First-principles data

formula  symmetry  case  theory  remark  result  experiment
Ga2CS  R3m  -  GW (G0W0@PBE)  -  calculated minimum direct band gap 1.928 eV  -
ordered W0.25Mo0.75Se0.5Te1.5  Imm2  +0.75% shear, axes [001] and [100]  rVV10  doubtful: the k-points may have missed a band edge, or a crossing of bands  calculated band gap E_g 0.71 eV  -
SrAl2PbO6  P4/mmm  -  DFT-PBE  -  density of states within about 0.2 eV of the Fermi energy 0.539 states/eV per atom  -
Ni3PdGeSi3  Pm  -  PET-OMat-S (machine-learned potential)  -  VRH shear modulus G 57.23 GPa; Hill-averaged Young's modulus 152.0 GPa  -
WC-type NbN  P-6m2  +2.4% biaxial strain in the (10-10) plane  PET-OMat-S (machine-learned potential)  -  cell volume per atom 11.5 A^3/atom  unstrained NbN (P-6m2): volume = 10.44 Å³/atom (diffraction)
ordered Sn0.5Ge0.5  C2/m  -  rSCAN  doubtful  average Fermi velocity 9.092 10⁵ m/s  -
ordered W0.5Mo0.5Se2  P-6m2  biaxially strained by +3.6% in the (0001) plane  DFT (LDA)  -  frequency of the lowest Γ-point optical mode (negative values denote imaginary frequencies) 25.37 cm^-1  -
elpasolite (dipotassium sodium hexafluoroaluminate)  -  biaxially strained by +3% in the (110) plane  PBE+D3  -  ΔE vs. the undeformed cell 5.610 meV/atom; average in-plane stress (tensile positive) 2.377 GPa  -